DFT results

compound, symmetry, case, method, result, lab value
As1 Cl1 Ga2, No. 31, +2% biaxial strain in the (001) plane, GW (G0W0 from PBE), calculated electronic band gap 1.26 eV, -
C3 Hf4 N1, No. 221, +2.4% biaxial strain in the (001) plane, CHGNet 0.3.0 (machine-learned potential), volume 12.6 Å3/atom, -
Hf3ZrSe4Te4, -, sheet, GGA-PBE, unit-cell parameter a 7.728 Å; mean nearest-neighbour (NN) spacing 2.753 Å; thickness excluding van der Waals radii 3.364 Å; shortest bond length from Se to its first coordination sphere 2.670 Å; first-shell Se bond distance (max.) 2.701 Å, -
ordered In0.4Al0.6N, No. 166, -, CHGNet 0.3.0 (machine-learned potential), volume 10.3 Å3/atom, -
ZrSiO4 (zirconium(IV) silicate), No. 26, -, RPBE, formation energy from the elements -2.68 eV per atom, "ZrSiO4 (zircon, I41/amd): formation enthalpy -2023.8 kJ/mol (298 K)"
ordered MoS1.5Se0.5, No. 11, "+2.4% biaxial strain in the (001) plane, other dimensions held", PET-OMat-S+D3(BJ) (machine-learned potential), strain energy 15.70 meV/atom; ⟨σ∥⟩ (tension positive) 5.608 GPa, -
As1 Nb1 P1, No. 8, -, MS2, density of electronic states g(E) within roughly 0.4 eV on either side of the Fermi level 0.121 states/eV per atom, -
ordered Ga0.25Al0.75N, No. 215, -1% biaxial strain in the (001) plane, SCAN, calculated electronic band gap 3.96 eV, "Ga0.25Al0.75N (alloy, P63mc): band gap 5.2 eV (film, doped, 295 K, photoluminescence)"